Calculated properties

TaSi (P-6m2) / SCAN / computed bandgap 0.00 eV
cubic LuNbO4 (F-43m, No. 216) / BEEF-vdW / lowest Γ-point phonon frequency excluding acoustic modes (imaginary reported as negative) 49.08 cm^-1
orthorhombic ordered Sc0.5Al0.5N (Amm2, No. 38) / PBE0 / cell volume per atom 9.9 Å³ per atom
NbAl5 (Cm) / DFT (LDA) / cell volume per atom 15.8 Å³ per atom
V5Mo3 (Cmmm) / AM05 / density of states N(E) averaged over approximately E_F ± 0.2 eV 1.061 states/eV per atom
trigonal ZrMo3S6Te2 (P3m1, No. 156) / HSE06+D3(BJ) / net magnetization 0.01 Bohr magnetons per atom
rhombohedral GeSb2Se4 (R-3m, No. 166), -2.25% strain along [0001], no Poisson relaxation / DFT (LDA) (remark: without LO-TO splitting) / highest phonon wavenumber at q = 0 (without LO–TO splitting) 212 cm^-1
tetragonal CsAgH3 (I4/mmm, No. 139) / DFT-PBEsol / lowest Γ-point phonon frequency excluding acoustic modes (imaginary reported as negative) 41.56 cm^-1
tetragonal In (I4/mmm, No. 139), +2% strain along [001], no Poisson relaxation / HISS / computed bandgap 0.00 eV; vs experiment: unstrained In (I4/mmm): band gap 0 eV (a metal, no gap)
tetragonal VAl2W3 (P4/mmm, No. 123) / DFT-PBEsol / compression modulus 220 GPa
rhombohedral CsLuSTe (R3m, No. 160) / DFT-PBEsol (remark: without LO-TO splitting) / highest phonon wavenumber at q = 0 (without LO–TO splitting) 222 cm^-1
tetragonal ordered CuAl0.5Ga0.5Te2 (I-4, No. 82) / DFT-HSE06 / lowest Γ-point phonon frequency excluding acoustic modes (imaginary reported as negative) 58.07 cm^-1
Er3InN (Pm-3m) / DFT-r2SCAN / density of states N(E) averaged over approximately E_F ± 0.2 eV 1.542 states/eV per atom / spin polarisation near the Fermi level -83.41 % / maximum local spin moment 2.795 Bohr magnetons
In2BSb3 (P3m1) / SG4 / E_f 0.38 eV per atom
Na2ThBrCl5 (Cm) / r2SCAN+D3(BJ) / computed bandgap 4.90 eV
tetragonal Zr2RuIn (P4/mmm, No. 123) / PET-OMat-S (machine-learned potential) / E_f -0.42 eV per atom
tetragonal YRhCuSi2 (I-4m2, No. 119), fixed YAuCuSi2 cell / DFT-r2SCAN / electrical resistivity at 300 K 29.9 micro-ohm cm
rhombohedral LaBiTiAlO6 (R3, No. 146) / MACE-MPA-0 (machine-learned potential) / G_VRH 50.97 GPa / Hill Young's modulus E_H 137.6 GPa / C11 226.9 GPa / C12 141.3 GPa / C13 103.8 GPa / C33 225.1 GPa
tetragonal ordered Sr0.5Ca0.5Cl2 (P4/mmm, No. 123), m/n superlattice, m = 1, n = 1 / DFT-r2SCAN / cell volume per atom 26.7 Å³ per atom
trigonal GaAlBAs3 (P3m1, No. 156) / PET-OMat-S (machine-learned potential) / cell volume per atom 20.4 Å³ per atom
monoclinic ordered In0.25Ga0.75P0.5As0.5 (Pm, No. 6) / DFT-PBEsol / E_f -0.28 eV per atom
tetragonal In2AlBN4 (I-4, No. 82), +2% strain along [110], no Poisson relaxation / DFT-r2SCAN / mean nearest-neighbour (NN) spacing 1.798 angstrom / smallest first-neighbour distance of indium 2.161 angstrom / longest In–X distance (X = first-shell neighbor) 2.226 angstrom
monoclinic ordered KYSe0.5S1.5 (Cm, No. 8) / DFT-PBEsol (remark: doubtful: it relaxed to a cell whose proportions differ from the given one's by over 8%) / CBM effective mass 0.64 m₀
hexagonal Ti3Cu4Ga2 (P-62m, No. 189) / MACE-MPA-0 (machine-learned potential) / cell volume per atom 14.6 Å³ per atom